With SOGGA11, we obtain for WRu2Cu [Pmmm] (remark: without LO-TO splitting) a highest Γ-point phonon frequency of 217 cm⁻¹.
Calculations on Mg4TeSe3 [Pm-3m] with DFT (r2SCAN) yield a cell volume per atom of 22 Å^3/atom.
With SevenNet-l3i5 (machine-learned potential), we obtain for TaZrMn4 [F-43m] a lowest zone-center optical phonon frequency (negative if imaginary) of 111.7 cm⁻¹.
Calculations on CaAg2Sn [Fm-3m] with r2SCAN+rVV10 yield a cell volume per atom of 21 Å^3/atom.
With DFT (r2SCAN), we obtain for vacancy-ordered double perovskite cesium zirconium bromide a static relative permittivity of 7.
With DFT (PBEsol), we obtain for Fr3Cs3H2Br4 [#12] a θD from elastic constants of 103.8 K.
With DFT (r2SCAN), we obtain for chalcopyrite AgGaS2 [I-42d] (+0.75% uniaxial strain along [001]) (remark: without LO-TO splitting) a highest Γ-point phonon frequency of 357 cm⁻¹. In experiments on unstrained AgGaS2 (I-42d), the highest zone-centre phonon is 368.3 cm⁻¹ (E(TO) mode).
With DFT (PBEsol), we obtain for Ti3Si5C8 [#156] a lowest zone-center optical phonon frequency (negative if imaginary) of 50.03 cm⁻¹.
With r2SCAN+rVV10, we obtain for Hf6Ag5Au [Cmm2] an enthalpy of formation of -0.2 eV per atom.
With PET-OMat-S (machine-learned potential), we obtain for Zr2TiHfN4 [#156] (remark: without LO-TO splitting) a highest Γ-point phonon frequency of 642 cm⁻¹.
Calculations on NiAs-type titanium monoselenide (+2% equibiaxial strain in (11-20), other strain components zero) with DFT (LDA) (remark: without LO-TO splitting) yield a highest Γ-point phonon frequency of 260 cm⁻¹.
Calculations on Co3Ni [#221] (3 GPa) with MEAM (force field) yield a lowest zone-center optical phonon frequency (negative if imaginary) of 213.0 cm⁻¹.
Calculations on AgLa2C3O9F [#187] with r2SCAN+D3(BJ) (remark: without LO-TO splitting) yield a highest Γ-point phonon frequency of 1472 cm⁻¹.
With DFT (PBEsol), we obtain for Ca3WO6 [P21/c] a lowest zone-center optical phonon frequency (negative if imaginary) of 73.08 cm⁻¹, a ⟨ε∞⟩ of 4.424 and a directionally averaged long-wavelength refractive index of 2.103.
With r2SCAN+rVV10, we obtain for PbSn5Se6 [#12] (+1.2% shear, axes [001] and [010]) a strain energy per atom of 0.411 meV per atom and a tangential stress of 0.405 GPa.
Calculations on Ni2SiO4 [Fd-3m] (-1.6% biaxial strain in the (110) plane) with hybrid DFT (HSE06) yield a maximum atom-resolved spin moment of 1.737 Bohr magnetons, a strain energy per atom of 6.013 meV per atom and a half-trace of the in-plane stress tensor (compression negative) of -6.548 GPa. As measured, unstrained Ni2SiO4 (Pnma) has an ordered moment of 2.03 μB (for Ni, 2 K, neutron powder diffraction).
With DFT (LDA), we obtain for Y3FeSb [Pm-3m] a DOS within ~0.2 eV of EF of 0.963 states/eV per atom.
Calculations on Ag2ZnBr4 [#82] with hybrid DFT (HSE06) yield a unit-cell edge length a of 5.999 Å, a c of 12.15 Å, a calculated density of 4.560 g/cm³, an average nearest-neighbor distance ⟨dNN⟩ of 2.519 Å and an average distance from Ag to its 4 nearest neighbors of 2.728 Å.
With HISS, we obtain for pyrite-type PtP2 [Pa-3] a computed band-gap energy of 2.1 eV.
Calculations on In2AlGaSe4 [#1] with DFT (r2SCAN) (remark: without LO-TO splitting) yield a highest Γ-point phonon frequency of 382 cm⁻¹.
Calculations on W3Ge [#123] (lattice parameters set to V3Ge values) with hybrid DFT (HSE06) yield a DOS within ~0.2 eV of EF of 0.436 states/eV per atom and an average Fermi velocity of 7.021 10⁵ m/s.
Calculations on ZnAl2SeTe3 [#1] (uniaxial [001] strain of -2.25%, laterally clamped) with vdW-DF-C09 yield a strain energy per atom of 3.443 meV per atom and a tension-positive uniaxial stress of -1.753 GPa.
Calculations on Ag2Al2STeSe2 [#5] with DFT (PBEsol) yield a mh* (harmonic average over directions) of 0.315 m₀, a G_VRH of 18.71 GPa, an E_Hill of 50.81 GPa, a frequency of the highest optical mode at Γ in the computed cell of 404.9 cm⁻¹, an enthalpy of mixing ΔH_mix from the C2 end members Ag2Al2STe3 and Ag2Al2SSe3 of 5.314 meV per atom and a polycrystalline Poisson's ratio ν (Hill average) of 0.358.
Calculations on TiNi2Si [#194] with r2SCAN-L yield an enthalpy of formation of -0.6 eV per atom.
Calculations on HfZrGe2O8 [#119] with r2SCAN+D3(BJ)-ATM yield a static relative permittivity of 14.
Calculations on Ba4AsSbBr2 [#10] with PET-MAD-S 1.6 (machine-learned potential) yield an enthalpy of formation of -1.9 eV per atom.
Calculations on Ba4Li3AgAs4 [Imm2] with r2SCAN+rVV10 yield a mh* (harmonic average over directions) of 0.288 m₀.
Calculations on chalcopyrite copper gallium sulfide [#122] with DFT (LDA) yield a cell volume per atom of 18 Å^3/atom. Experiment gives CuGaS2 (I-42d) a volume of 18.72 Å³/atom (diffraction).
Calculations on α-rhombohedral boron (10 GPa) with DFT (LDA) yield a cell volume per atom of 7 Å^3/atom. Experiment gives B (R-3m) at ambient pressure a volume of 7.32 Å³/atom (diffraction).
With hybrid DFT (HSE06), we obtain for Cd4HgZnTe6 [#156] a lowest zone-center optical phonon frequency (negative if imaginary) of 18.36 cm⁻¹.
With DFT (LDA), we obtain for Pd5Ag [P4/mmm] (remark: without LO-TO splitting) a highest Γ-point phonon frequency of 232 cm⁻¹.
With DFT (r2SCAN), we obtain for Y6Zn3AlGa2 [#71] a cell volume per atom of 23 Å^3/atom.